Simulation summary

Q: What does r²SCAN+rVV10 give for NaSc₂Ta₂N₅ (R3̄m)?
A: The volume is 11.2 Å³ per atom.

Q: What does r2SCAN meta-GGA give for wurtzite aluminium phosphide (P6₃mc)?
A: The shear modulus is 50 GPa and the Young's modulus is 127 GPa.

Q: What does r2SCAN meta-GGA give for LaPd₃Pt₂ (P6/mmm)?
A: The magnetic moment is 0.00 μB per atom.

Q: What does r²SCAN+U+rVV10 give for Cr₉Si₂O₁₅(CH₃)₂(BO₃) (P3)?
A: The shear modulus is 26 GPa and the Young's modulus is 61 GPa.

Q: What does r2SCAN meta-GGA give for Pd₄SiSb₇ (R3)?
A: The magnetic moment is 0.00 μB per atom.

Q: What does r2SCAN meta-GGA give for KMo₂O₄ (P1̄)?
A: The volume is 13.8 Å³ per atom.

Task: estimate the r2SCAN meta-GGA result for the (111) surface of Cr23C6-type Fe23B6 (Fm-3m).
Answer: adsorption energy of H by r2SCAN -0.65 eV, adsorption energy of S by r2SCAN -2.69 eV and adsorption energy of H less that of S by r2SCAN 2.04 eV

Task: estimate the r2SCAN meta-GGA result for TlGe₃TaO₉ (P6̄c2).
Answer: magnetic moment 0.00 μB per atom

Q: What does r²SCAN+rVV10 give for Li₃TlF₆ (P2₁/c)?
A: The density-of-states mass of the electrons is 0.89 mₑ, the density-of-states mass of the holes is 21.52 mₑ, the electrons' least distance to the next band, among the states near their edge is 0.89 eV, the electron mass in the lightest direction is 0.90 mₑ, the electron mass in the heaviest direction is 0.93 mₑ and the distance from the electrons' edge to the other spin's is 0.00 eV.

Q: What does r2SCAN meta-GGA give for LiWN₂ (P6₃/mmc)?
A: The density is 9.46 g/cm³, the energy above competing phases is 108 meV/atom, the cohesive energy is 5.47 eV/atom and the states at Fermi level is 0.44 per eV per atom.

Q: What does r2SCAN meta-GGA give for ThCuAsO (P4/nmm)?
A: The density is 9.66 g/cm³, the energy above competing phases is -61 meV/atom, the cohesive energy is 6.00 eV/atom and the states at Fermi level is 0.03 per eV per atom.

Task: estimate the r2SCAN meta-GGA result for the (20-21) surface of Ba2CuSi3 (P6/mmm) (remark: on (20−21), nearest to Ba and Si).
Answer: barrier to splitting gaseous NH3 in r2SCAN 0.21 eV, barrier to splitting adsorbed NH3 in r2SCAN 0.84 eV, transition-state energy for splitting NH3 in r2SCAN 0.21 eV and energy of NH3's fragments side by side in r2SCAN -0.77 eV

Q: What does r2SCAN meta-GGA give for Li₂ZnPtTi₂O₈ (P2₁2₁2₁)?
A: The magnetic moment is 0.00 μB per atom.

Task: estimate the an estimate of Ce³⁺'s light (PBEsol ΔSCF and a learned potential's force constants) result for Cs₂SrCaBr₆ (P2₁/c).
Answer: estimated Stokes shift of Ce³⁺ 0.16 eV and estimated width of each of Ce³⁺'s two emission bands at 300 K 153 meV

Task: estimate the r2SCAN meta-GGA result for La₂Pd₂O₇ (Fd3̄m).
Answer: formation energy -2.03 eV per atom

Q: What does r²SCAN+rVV10 give for Na₂Ba₃HgPo₂Te₂ (R3̄m)?
A: The volume is 37.5 Å³ per atom.

Task: estimate the HSE06 hybrid DFT result for ordered Sn₀.₅Ge₀.₅O₂ (Cmmm).
Answer: computed band gap 2.97 eV

Task: estimate the r2SCAN meta-GGA result for the Hᵢ defect in MgBeSi₂N₄ (I4̄) (remark: in a cell of 24 atoms).
Answer: binding energy of one added H atom -2.68 eV and volume that one added H atom takes up 5.5 Å³

Q: What does r2SCAN meta-GGA give for HfMnBi (P4/nmm)?
A: The largest atomic moment is 3.44 μB, the magnetisation is 0.00 T, the size of the spin polarisation at Fermi level is 0.00 % and the lead of parallel spins over the best other order is -54 meV per magnetic atom.

Task: estimate the r²SCAN+rVV10 result for Cs₂Ge₂SiO₇ (Pmn2₁).
Answer: volume 17.0 Å³ per atom

Task: estimate the r2SCAN meta-GGA result for Li₃Cu₁₂InTi₄Te₁₆ (I4̄3m).
Answer: formation energy -0.47 eV per atom

Q: What does r2SCAN meta-GGA give for the Heᵢ defect in dititanium carbide (Ti₂C) (P3̄m1)?
A: The binding energy of one added He atom is -1.91 eV, the volume that one added He atom takes up is 4.4 Å³ and the change of the cell's net moment with one He atom added is 2.53 μB.

Q: What does r²SCAN+rVV10 give for In₄PbBi₂Te (P4mm)?
A: The magnetic moment is 0.00 μB per atom.

Q: What does HSEsol give for Bi₂MgCd₂I₃Br₉ (P31m)?
A: The magnetic moment is 0.00 μB per atom.

Q: What does r2SCAN meta-GGA give for Pd₈InB (P3̄1m)?
A: The volume is 14.7 Å³ per atom.

Task: estimate the r²SCAN+rVV10 result for the (2-1-13) surface of (SF6)(F2) (R-3).
Answer: surface energy 0.09 J/m²

Task: estimate the r2SCAN meta-GGA result for Hf₂TaC₂N (P6₃/mmc).
Answer: shear modulus 209 GPa and Young's modulus 503 GPa

Task: estimate the r²SCAN+rVV10 result for the (001) facet of magnesium telluromolybdate (MgMoTeO₆) (P2₁2₁2).
Answer: surface energy 0.26 J/m²

Q: What does r2SCAN meta-GGA give for CeScSb₂ (R3̄m)?
A: The volume is 29.6 Å³ per atom.

Q: What does r2SCAN meta-GGA give for Li₈Ti₁₆B₄₀H₂Cl (R3̄m)?
A: The volume is 9.1 Å³ per atom.

Task: estimate the r2SCAN meta-GGA result for the (101̄0) facet of lanthanum fluoride selenide (LaSeF) (P6₃/mmc).
Answer: ionization energy 5.24 eV

Q: What does r²SCAN+D4 give for LiZnSiO₃(OH) (P2₁)?
A: The density is 3.45 g/cm³ and the energy above competing phases is 43 meV/atom.